Compound & Space group & Method & Cell volume per atom [A^3/atom] & observed \\
\hline
LaYNi$_{2}$Si$_{2}$ & #164 & r²SCAN & 19.3 & - \\
trigonal RbYPuBr6 & P-31c & r2SCAN+U & 40.5 & - \\
cubic strontium zirconate & - & r²SCAN & 14.3 & SrZrO3 (Pnma): volume = 13.79 Å³/atom (diffraction) \\
Rh$_{2}$HfGe & #139 & r²SCAN & 15.3 & - \\
Mg$_{2}$Ag$_{6}$Sn & #12 & r²SCAN & 18.2 & - \\
LaAg$_{2}$Al$_{3}$ & #191 & r²SCAN & 19.9 & - \\
orthorhombic SrCdGeSe4 & Ama2 & r2SCAN+rVV10 & 27.6 & - \\
MgHfIr$_{2}$ & #123 & r²SCAN & 16.1 & - \\
Nb9Mn4Ge & I4/mcm & r²SCAN & 16.5 & - \\
Lu$_{2}$HgS$_{4}$ & #227 & r²SCAN & 24.3 & - \\
Y2Ag3Ga & Pmm2 & r²SCAN & 21.5 & - \\
Sc$_{4}$NiIr$_{3}$ & #139 & r²SCAN & 16.4 & - \\
Hf4ZnGeC2 & P-6m2 & r²SCAN & 16.1 & - \\
La2MgRh4Ge3 & P-4m2 & r²SCAN & 18.8 & - \\
Ca$_{2}$Ni$_{3}$RhGa$_{4}$ & #115 & r²SCAN & 16.7 & - \\
CaCuScTe$_{3}$ & #62 & r2SCAN+rVV10 & 26.7 & - \\
La$_{2}$Rh$_{6}$SnB & #166 & r²SCAN & 18.5 & - \\
Zr$_{10}$Al$_{6}$O & #162 & r²SCAN & 19.4 & - \\
Rb$_{3}$Pr$_{2}$YSe$_{6}$ & #12 & r2SCAN+rVV10 & 31.9 & - \\
K2Os3WO12 & Cm & r²SCAN & 14.7 & - \\
Rb7Th2P6Se21 & P-1 & r2SCAN+rVV10 & 30.5 & - \\
orthorhombic KBaCrO4 & Pnma & r2SCAN+U & 16.7 & - \\
Cs$_{3}$ScNp$_{2}$Te$_{6}$ & #12 & r2SCAN+rVV10 & 39.2 & - \\
Hg$_{2}$TeSe & #160 & r2SCAN+rVV10 & 31.8 & - \\
Rb$_{2}$ScNp$_{3}$O$_{12}$ & #166 & r²SCAN & 17.8 & - \\
Sc$_{6}$As$_{3}$TeSe$_{2}$ & #12 & r²SCAN & 21.3 & - \\
Sc$_{6}$Rh$_{2}$Zn & #71 & r²SCAN & 20.4 & - \\
La$_{11}$Mg$_{9}$Ag$_{4}$ & #65 & r²SCAN & 29.7 & - \\
ScTaRh$_{2}$Sb$_{2}$ & #31 & r²SCAN & 20.0 & - \\
Sr$_{2}$Mg$_{5}$In$_{3}$ & #72 & r²SCAN & 28.3 & - \\
Pd$_{2}$Si$_{3}$ & #194 & r²SCAN & 15.7 & - \\
SrPbAc$_{2}$O$_{6}$ & #146 & r²SCAN & 17.2 & - \\